Simulation summary

RhRu in P4/nmm by DFT (r2SCAN) -> electrical resistivity at 300 K 9 μΩ·cm
Mg2GeO4 in Imma by DFT (r2SCAN) -> volume per atom 10 A^3/atom; vs experiment: Mg2GeO4 (Fd-3m): volume = 10.01 Å³/atom (diffraction)